Within LDA, Ga2Th (P6/mmm) ((0001) biaxial strain, ε = +1.5%) (remark: doubtful) is found to have a mean Fermi velocity of 4.193 10⁵ m/s.
O2-CoLiO2 ((0001) biaxial strain, ε = -0.75%) was studied in PBEsol, where its volume equals 7.9 Å³/atom. Experiment gives unstrained CoLiO2 (R-3m) a volume of 8.04 Å³/atom (298 K, diffraction).
Within HSE06@PBE, Zn3MgO4 (Pm) is found to have a calculated band gap of 3.11 eV. Measurements on Mg0.25Zn0.75O (alloy, wurtzite, P63mc) find a band gap of 3.8 eV (film, 300 K, optical absorption).
Within PBEsol, NiTi3Si4 (Pm) (P = 7.5 GPa) is found to have a longest distance from Si to its first shell of neighbours of 2.859 Å and a change in volume of -4.828 %.
Within SevenNet-0 (machine-learned potential), CuRhAl (Pmmm) is found to have a lowest optical phonon at the zone centre (negative if imaginary) of 38.49 cm⁻¹.
Within PET-OMat-S (machine-learned potential), A-type Y2O3 ((0001) biaxial strain, ε = -0.5%) is found to have an energy relative to the unstrained cell of 0.557 meV/atom and a mean in-plane stress, positive in tension of -1.334 GPa.
Within WC, tungstenite (WS2) (P6_3/mmc) (remark: doubtful: it includes the strain energy of another functional's geometry) is found to have an energy relative to the R3m structure of -1.35 meV/atom.
A sheet of PbSe was studied in HSE03, where its calculated smallest direct gap equals 1.558 eV.
SnO (Fm-3m) was studied in PBE, where its volume equals 16.8 Å³/atom. As measured, SnO (P4/nmm) has a volume of 17.48 Å³/atom (diffraction).
Within HSE06@PBE, GaAl3Sb2As2 (Fmm2) is found to have a calculated band gap of 1.08 eV.
Within PBEsol, Mo5W3N8 (P3m1) (P = 4 GPa) is found to have a volume of 9.8 Å³/atom.
ZrSiS4 (Cmmm) was studied in LDA, where its volume equals 19.0 Å³/atom.
Mo2TiNb (Fm-3m) was studied in PBEsol, where its density of states within about 0.2 eV of the Fermi level equals 1.087 states/eV per atom, its mean Fermi velocity equals 5.113 10⁵ m/s, its shear modulus (Hill average) equals 50.37 GPa, its Young's modulus (Hill average) equals 139.9 GPa, its elastic constant C11 equals 317.8 GPa and its elastic constant C12 equals 155.5 GPa.
A free-standing 2D crystal of TiSSe was studied in vdW-DF-C09 (remark: doubtful: it includes the strain energy of another functional's geometry), where its formation energy equals -1.29 eV/atom.
Within PET-OMAD-S (machine-learned potential), Al3Ir (R-3m) (-1.6% uniaxial strain parallel to [1-100]) is found to have a volume of 15.1 Å³/atom.
Within HSE06@PBE, B2AlP3 (Imm2) is found to have a calculated band gap of 1.12 eV.
FeNbS2Se2 (P-6m2) was studied in r2SCAN (remark: doubtful: it includes the strain energy of another functional's geometry), where its formation energy equals -0.70 eV/atom.
Within r2SCAN, rutile-type ZrO2 (P42/mnm) (+2.4% biaxial strain in the (100) plane) is found to have an energy relative to the unstrained cell of 13.22 meV/atom and a mean in-plane stress, positive in tension of 6.920 GPa.
Si2C3 (R3m) (P = 6 GPa) was studied in GFN1-xTB (tight binding) (remark: doubtful: it relaxed to a cell whose proportions differ from the given one's by over 8%), where its density of states within about 0.2 eV of the Fermi level equals 0.173 states/eV per atom.
Hg2SSe (P3m1) ((0001) biaxial strain, ε = -2.4%) was studied in Stillinger-Weber (force field), where its energy relative to the unstrained cell equals 9.568 meV/atom and its mean in-plane stress, positive in tension equals -2.466 GPa.
In5P2As3 (Imm2) (+2% biaxial strain in the (010) plane) was studied in GFN1-xTB (tight binding), where its volume equals 28.0 Å³/atom.
ZrHf4C2N3 (Imm2) (+3% equibiaxial strain in (001), other strain components zero) was studied in RPBE, where its density of states within about 0.2 eV of the Fermi level equals 0.250 states/eV per atom.
AuPdSb (P4/nmm) was studied in r²SCAN+rVV10, where its volume equals 20.7 Å³/atom.
Ge3TiO8 (Immm) (constrained to the Ge3SiO8 lattice) was studied in GLLB-SC (remark: doubtful), where its mean electron effective mass equals 1.54 m_e.